BaSbAs (Amm2), at 4.5 GPa by DFT-HSE06 (remark: doubtful) -> DOS within ~0.2 eV of EF 0.299 states/eV per atom
Mo₂NbHf (#6), on the lattice of TiNbMo2 by DFT-HSE06 -> DOS within ~0.2 eV of EF 0.769 states/eV per atom, Fermi-surface average of vF 5.113 10⁵ m/s
1T-MnSe₂ by rVV10 -> volume per atom 21.1 Å³ per atom [experiment: MnSe2 (Pa-3): volume 22.02 Å³/atom (diffraction)]
SnZnBeSiAs₄ (#82) by MACE-MPA-0 (machine-learned potential) -> volume per atom 22.7 Å³ per atom
Hf₄N (#65) by DFT-PBEsol -> ΔHf -0.78 eV/atom
Zn₃HgCd₂Se₆ (#156) by Stillinger-Weber (force field) -> volume per atom 25.1 Å³ per atom
Al₂GaAs₂Sb (#8) by evGW0@r2SCAN -> theoretical direct band gap 1.982 eV
ordered Mg₀.₅Zn₀.₅La (#225) by MACE-MPA-0 (machine-learned potential) -> incompressibility 39 GPa
Se₂O (#5) by HSE06+D3 -> lowest ω_opt(Γ) (< 0 if imaginary) 109.0 cm-1
ZrSiC2 (R3m) by DFT-r2SCAN -> volume per atom 13.3 Å³ per atom
In3Al2P4Sb (Imm2), on the lattice of In3Al2P4As by DFT-HSE06 -> theoretical band-gap energy 1.23 eV
Zn₃Pd₂Sc (#99) by DFT-PBEsol -> incompressibility 124 GPa
NiZr₂Sb (#38) by DFT-HSE06 -> volume per atom 19.5 Å³ per atom
SiWO₅ (#38) by optB86b-vdW (remark: doubtful: it includes the strain energy of another functional's geometry) -> ΔHf -2.21 eV/atom
BiBa₂I (#166) by SCAN0 -> theoretical band-gap energy 2.26 eV
δ-Al₃Ni₂ (#164) by DFT-HSE06 -> ΔHf -0.68 eV/atom [experiment: formation enthalpy -282.6 kJ/mol (δ)]
Ga5P3Sb2 (R3m), +1.6% uniaxial strain along [11-20], other dimensions held by DFT-PBEsol (remark: without LO-TO splitting) -> ω_max(Γ) 350 cm-1
InHF₂ (#12) by HISS -> theoretical band-gap energy 3.46 eV
TiSn2Se6 (C2/m), -2% biaxial strain in the (001) plane by rVV10 -> lowest ω_opt(Γ) (< 0 if imaginary) -42.19 cm-1
Mg₄CsP₃ (#123) by DFT (LDA) -> volume per atom 23.9 Å³ per atom
marcasite FeTe2 (Pnnm), at 4.5 GPa by DFT-PBEsol -> incompressibility 132 GPa
LaZnAuAg (R3m) by DFT-PBEsol -> DOS within ~0.2 eV of EF 0.690 states/eV per atom, Fermi-surface average of vF 4.615 10⁵ m/s, polycrystalline shear modulus in the Voigt-Reuss-Hill approximation 19.18 GPa, aggregate Young's modulus Y (VRH) 53.18 GPa, single-crystal elastic constant C11 129.2 GPa, single-crystal elastic constant C12 73.97 GPa
Mo2Si (P-62m) by OFR2 -> DOS within ~0.2 eV of EF 0.592 states/eV per atom
CdCu (#62) by SG4 (remark: doubtful) -> DOS within ~0.2 eV of EF 0.285 states/eV per atom